Formula	Symmetry	System	measured	Method	Remark	Theoretical Eg [eV]
rocksalt magnesium monosulfide	Fm-3m	-	-	HSEsol	-	3.75
tetragonal intermetallic NiAl7	I4/mmm	+2.4% biaxial strain in the (001) plane	-	DFT-PBEsol	-	0.00
Sc2TaNbO8	P2	-	-	GW (G0W0@PBE)	-	5.42
ZrPtSi	F-43m	-	-	GW (G0W0@PBE)	-	1.77
TiNbN2	P4/mmm	-0.8% biaxial strain in the (001) plane	-	r²SCAN+rVV10	-	0.00
hexagonal K6ZnTe4 (potassium zinc telluride)	P63mc	-	-	HSE06@PBE	-	2.29
trigonal In4SbAs3	P3m1	+1.6% biaxial strain in the (0001) plane	-	PBEsol0	doubtful: the step to a band edge, which was taken from another method's bands, may not hold here	0.63
trigonal HfMo3N4 (hafnium molybdenum nitride)	P-3m1	-	-	DFT-PBEsol	-	0.00
monoclinic Ta2NbVO10 (tantalum niobium vanadium oxide)	Pm	at 3 GPa	-	DFT-PBE	-	1.39
tetragonal Ca4PSbO	I4mm	+1.6% biaxial strain in the (001) plane, other dimensions held	-	r²SCAN+rVV10	-	1.51
monoclinic hafnium(IV) oxide	P21/c	+2% biaxial strain in the (001) plane, other dimensions held	unstrained HfO2 (monoclinic, P21/c): band gap = 6.0 eV (approximate)	DFT-PBE	-	4.07
Ti2SnO6	C2	+1% biaxial strain in the (001) plane	-	RPBE	-	3.72
monoclinic CoPtNi2Si4 (cobalt platinum nickel silicide)	Pm	+1.6% uniaxial strain along [100]	-	DFT-r2SCAN	-	0.00
HfZrNb2O8	Pmm2	-	-	PW91	-	0.00
rhombohedral barium metatitanate	R3m	-4.5% uniaxial strain along [0001]	unstrained BaTiO3 (perovskite, P4mm): band gap = 3.3 eV (approximate)	PBE0	-	4.10
tetragonal thallium monoselenide	I4/mcm	-	band gap = 0.74 eV (298 K)	DFT-PBE	-	0.20
monoclinic SiGe	Cm	-	Si0.5Ge0.5 (alloy, amorphous): optical gap = 1.45 eV (film, hydrogenated a-Si,Ge:H, about 50 at.% Ge, glow discharge, Tauc plot)	HSEsol	-	1.02
tetragonal SnWTe8 (tin tungsten telluride)	P422	-	-	DFT-HSE06	doubtful: the step to a band edge, which was taken from another method's bands, may not hold here	0.00
Zn3InAlO6	R3m	-1% uniaxial strain along [0001]	-	DFT-PBEsol	-	1.35
trigonal lanthanum scandium oxide (LaScO3)	P3m1	-	LaScO3 (Pnma): band gap = 6.0 eV (onset of optical conductivity)	B3LYP	-	5.37
Rh2O3(II)-type diindium trioxide	-	+2.25% shear strain between [010] and [100]	unstrained In2O3 (Ia-3): optical gap = 3.7 eV (roughly, the onset of strong absorption, above a weak onset, at an unstated temperature)	BLYP	-	0.71
GeSnSe4	-	two-dimensional structure, +2.4% biaxial strain in its plane	-	DFT-HSE06	-	1.05
cubic niobium(III) nitride	-	at 7.5 GPa	NbN (δ, cubic, Fm-3m) at ambient pressure: band gap = 0 eV (a metal, no gap)	optB88-vdW	-	0.00
MgZn5S4Te2	P3m1	+4.5% biaxial strain in the (0001) plane	-	HSE06@PBE	-	1.26
orthorhombic TiVSi4 (titanium vanadium silicide)	F222	-1.2% biaxial strain in the (100) plane	-	revPBE	-	0.00
monoclinic intermetallic Ni2AuAg	C2/m	spins ferromagnetic	-	DFT-PBE	-	0.00
cubic dipotassium sodium aluminum hexafluoride (K2NaAlF6)	Fm-3m	-1.5% biaxial strain in the (111) plane	-	DFT-PBEsol	-	7.14
M'-type dysprosium orthotantalate	-	-2% uniaxial strain along [010]	-	DFT-PBEsol	not the ground state; doubtful: the gap is so narrow that the bands may be crossed or inverted	0.13
In2GaAlSb4	Cm	-	-	WC	-	0.00
monoclinic MnPt2CoB2 (manganese platinum cobalt boride)	Cm	+1.2% biaxial strain in the (001) plane	-	DFT-PBEsol	-	0.00
trigonal strontium cerium oxide (SrCeO3)	P3m1	-3% biaxial strain in the (0001) plane, other dimensions held	-	DFT-PBEsol	-	2.07
tetragonal intermetallic RePt2Ni	P4/mmm	-	-	DFT-PBE	-	0.00